DFT results

LDA run on anatase-type ZrO2 (I41/amd), -1% uniaxial strain along [001] finished: calculated Eg^dir = 4.036 eV [lab value: unstrained ZrO2 (monoclinic, P21/c): smallest direct gap 5.3 eV (electron energy loss spectroscopy)]
optB88-vdW run on γ-GaSe (R3m), -1% biaxial strain in the (0001) plane finished: calculated Eg^dir = 0.737 eV [lab value: unstrained GaSe (R3m): band gap 2.1 eV (Photoluminescence)]
GW (G₀W₀@PBE) run on rocksalt NaBr (Fm3̄m, no. 225) finished: calculated Eg^dir = 6.755 eV [lab value: band gap 7.1 eV]
HSE06 run on Pb3Si3N8 (Pm) finished: calculated Eg^dir = 1.345 eV
PBEsol run on C-type Y₂O₃, -2% equibiaxial strain in (001) finished: calculated Eg^dir = 4.170 eV [lab value: unstrained Y2O3 (Ia-3): band gap 5.5 eV]
HSE06@PBE run on MgCdZn₂O₄ (P3m1, no. 156), P = 4 GPa finished: calculated Eg^dir = 2.062 eV
PBE+D3(BJ) run on Zn₅S₂Se₃ (I4̄m2, no. 119) finished: calculated Eg^dir = 1.562 eV [lab value: ZnS0.4Se0.6 (alloy, F-43m): band gap 2.83 eV (film, optical transmittance)]
PBEsol+D3(BJ) run on monoclinic GaAlO₃ finished: calculated Eg^dir = 3.405 eV [lab value: GaAlO3 (alloy, R-3c): band gap 6.45 eV (film, XPS energy-loss onset)]
HSE06@PBE run on InGa₂P₃ (P3m1, no. 156), uniaxial strain ε = -1% along [0001] finished: calculated Eg^dir = 1.839 eV
GW (G₀W₀@PBE) run on cubic perovskite SrTiO₃, starting from the Pm-3m structure finished: calculated Eg^dir = 3.736 eV [lab value: smallest direct gap 3.75 eV (cubic perovskite, Γ-Γ)]
PBEsol run on GaAl₃N₄ (P4̄3m, no. 215), +1.6% equibiaxial strain in (001) finished: calculated Eg^dir = 3.118 eV [lab value: Al0.75Ga0.25N (alloy, wurtzite, P63mc): band gap 5.25 eV (film, 300 K, deep-UV photoluminescence)]
PBEsol run on wurtzite-stannite Cu₂ZnSiS₄ finished: calculated Eg^dir = 1.336 eV [lab value: smallest direct gap 3.48 eV (wurtz-stannite, single crystal, E parallel to c, extrapolated to 0 K, piezoreflectance)]
r2SCAN run on SiGe (Pm, no. 6), +2% biaxial strain parallel to (001), zero out-of-plane strain finished: calculated Eg^dir = 0.417 eV
SCAN run on SnS2 (Fd-3m), +1% biaxial strain in the (001) plane, other dimensions held finished: calculated Eg^dir = 1.470 eV [lab value: unstrained SnS2 (P-3m1): smallest direct gap 2.88 eV (optical measurement)]
PW91 run on Li4H3O3I (P21/m) finished: calculated Eg^dir = 4.427 eV
HSE06@PBE run on Cd₅HgS₆ (P3m1, no. 156) finished: calculated Eg^dir = 1.551 eV
PBE0@PBE run on Sr₂ZrSnO₆ (I4/m, no. 87), +2.25% biaxial strain parallel to (001), zero out-of-plane strain finished: calculated Eg^dir = 6.357 eV
HSE03 run on SnZnS₂ (Pm, no. 6), uniaxial strain ε = +2% along [100] (remark: doubtful: the step to a band edge, which was taken from another method's bands, may not hold here) finished: calculated Eg^dir = 0.491 eV
HSE06@PBE run on HfSnSe₄ (P3̄m1, no. 164), -1.6% equibiaxial strain in (0001) finished: calculated Eg^dir = 1.601 eV
PBE run on InGaS₃ (R3c, no. 161), sheared by +3% between the [112̄0] and [11̄00] axes finished: calculated Eg^dir = 0.301 eV [lab value: unstrained InGaS3 (P61): band gap 2.73 eV (imaging spectroscopic ellipsometry)]
HSE06@PBE run on BN (P6₃/mmc, no. 194), initial structure: NiAs type finished: calculated Eg^dir = 6.497 eV [lab value: BN (hexagonal layered, P63/mmc): smallest direct gap 6.36 eV (film, 300 K, photocurrent excitation spectroscopy)]
PBE0@PBE run on Na₃Ag₂Cl₅ (C2/m, no. 12) finished: calculated Eg^dir = 5.066 eV
HSE06@PBE run on YInN₂ (I4₁/amd, no. 141) finished: calculated Eg^dir = 2.448 eV
GW (G₀W₀@PBE) run on CaTiO3 (Pm-3m), on the lattice of SrTiO3 finished: calculated Eg^dir = 3.818 eV [lab value: unstrained CaTiO3 (orthorhombic perovskite, Pnma): smallest direct gap 3.5 eV (Gamma-Gamma, approximate)]
PBEsol run on In2Ga3AlAs6 (P3m1), +1% biaxial strain in the (0001) plane (remark: doubtful: the gap is so narrow that the bands may be crossed or inverted) finished: calculated Eg^dir = 0.019 eV
LDA run on NaCuSe (P4/nmm, no. 129) (remark: doubtful: the gap is so narrow that the bands may be crossed or inverted) finished: calculated Eg^dir = 0.071 eV
HSE06@PBE run on PbCdTe₂ (P3m1, no. 156) finished: calculated Eg^dir = 1.913 eV
HSE06@PBE run on In2GaAlS6 (P-6m2), at 2 GPa finished: calculated Eg^dir = 1.366 eV
PBE0@PBE run on Si2CN4 (Aea2), +1.2% biaxial strain in the (001) plane finished: calculated Eg^dir = 6.539 eV
B3LYP run on CdZnO₂ (R3m, no. 160), uniaxial strain ε = +1% along [0001] finished: calculated Eg^dir = 1.683 eV
HSE06 run on Cu₂InScO₄ (P3̄m1, no. 164) finished: calculated Eg^dir = 3.167 eV
LDA run on Ca₂TiSnO₆ (Fm3̄m, no. 225) finished: calculated Eg^dir = 3.172 eV